First-principles data

compound	symmetry	system	measured	theory	remark	result
Li2CaMgBr4Cl2	P1	+2% uniaxial strain along [010]	-	M11	-	theoretical minimum direct band gap 10.59 eV
Lu2Zn2AsSbO2	P4mm	-	-	HSE	-	theoretical minimum direct band gap 1.147 eV
Pb7SnSe8	Fm-3m	-	-	GW (G0W0@r²SCAN)	-	theoretical minimum direct band gap 0.170 eV
InGa2B2Sb5	R3m	-	-	HSE	doubtful	theoretical minimum direct band gap 0.281 eV
Cs2Cd2SnTe4	C2/m	-2% uniaxial strain along [100]	-	GGA-PBEsol	-	theoretical minimum direct band gap 1.430 eV
MgZn2O3	Cmc21	-	MgZn2O3 (alloy, P63mc): band gap 3.99 eV (film, optical transmission)	r²SCAN+D3(BJ)	-	theoretical minimum direct band gap 2.191 eV
Sr4GeS5	I4	-	-	HSE12s	-	theoretical minimum direct band gap 3.494 eV; harmonic mean of the directional hole effective masses 1.519 m_0
BaSnTe2	R-3m	-	-	r²SCAN	-	theoretical minimum direct band gap 1.569 eV
NaLiAu2F8	C2/m	+1.2% biaxial strain in the (001) plane	-	vdW-DF-cx	-	theoretical minimum direct band gap 2.341 eV
Sr2AuSb	Amm2	-	-	MN12-SX	-	theoretical minimum direct band gap 0.388 eV
InNbO4	Pnc2	-1.2% biaxial strain in the (001) plane	-	rev-vdW-DF2	-	theoretical minimum direct band gap 3.447 eV
BeAg2SiS4	I-4	on the lattice of BeAg2GeS4	-	r²SCAN	-	theoretical minimum direct band gap 2.729 eV
CuAu-ordered CuInS2	P-4m2	-0.5% biaxial strain in the (001) plane	unstrained CuInS2 (I-42d): band gap 1.5 eV (optical absorption and thermoreflectance)	HSE	-	theoretical minimum direct band gap 1.214 eV; ΔE vs. the undeformed cell 0.276 meV per atom; half-trace of the in-plane stress tensor (compression negative) -0.412 GPa
scheelite-type CaMoO4	-	+1% biaxial strain in the (110) plane	unstrained CaMoO4 (tetragonal scheelite, I41/a): band gap 3.79 eV (powder, UV-vis diffuse reflectance)	HSE	-	theoretical minimum direct band gap 5.047 eV; ΔE vs. the undeformed cell 1.078 meV per atom; half-trace of the in-plane stress tensor (compression negative) 1.324 GPa
Mg5ZnO6	P2/m	-	-	HSE	-	theoretical minimum direct band gap 5.699 eV
K2TlVSe4	I-42m	+1% uniaxial strain along [001]	-	HSE	-	theoretical minimum direct band gap 2.192 eV; ΔE vs. the undeformed cell 0.460 meV per atom; uniaxial stress (+ tensile, − compressive) 0.468 GPa